DFT results

Task: estimate the EAM (force field) result for FePt₈ (I4/mmm, No. 139).
Answer: cell volume per atom 14.5 Å³/atom

Task: estimate the optB86b-vdW result for CoMn₂NbO₆ (P1, No. 1).
Answer: largest on-site spin moment 3.831 Bohr magnetons

Task: estimate the r²SCAN result for Ag₂MnSiSSe₃ (Cm, No. 8) (remark: without LO-TO splitting).
Answer: maximum zone-center phonon frequency (no LO-TO splitting) 464 1/cm

Task: estimate the HSE06 result for Ni4In (Imma).
Answer: electronic DOS in a window of about ±0.2 eV centered on the Fermi energy 0.354 states/eV per atom, spin polarization around the Fermi energy -27.23 % and largest on-site spin moment 0.867 Bohr magnetons

Q: What does PET-OMAD-S (machine-learned potential) give for Sc3Pd2Al4 (P-6) (on the lattice of Sc3Pd2In4)?
A: The bulk elastic modulus is 55 GPa.

Q: What does MACE-MPA-0 (machine-learned potential) give for Ta₅Ni (P4/mmm, No. 123)?
A: The formation energy is -0.05 eV per atom.

Q: What does PET-OMAD-S (machine-learned potential) give for Ti3Ga2 (P4/mbm)?
A: The bulk elastic modulus is 119 GPa.

Task: estimate the PET-OMAD-S (machine-learned potential) result for SnTe (stannous telluride) (Pm3̄m, No. 221) (at a pressure of 8 GPa).
Answer: cell volume per atom 24.3 Å³/atom
In the lab, SnTe (Fm-3m) at ambient pressure shows a volume of 31.45 Å³/atom (diffraction).

Task: estimate the SCAN result for HfTa2C (Cmmm) (remark: doubtful: it includes the strain energy of another functional's geometry).
Answer: formation energy -0.47 eV per atom

Q: What does PBEsol give for Na₂GaI₃ (C2/c, No. 15)?
A: The cell volume per atom is 33.1 Å³/atom.

Q: What does HSE06 give for TaSiGe (P3₁12, No. 151)?
A: The electronic DOS in a window of about ±0.2 eV centered on the Fermi energy is 0.284 states/eV per atom.

Task: estimate the PBEsol result for Ca3CePd4 (P4/mmm).
Answer: net magnetization 0.07 μB/atom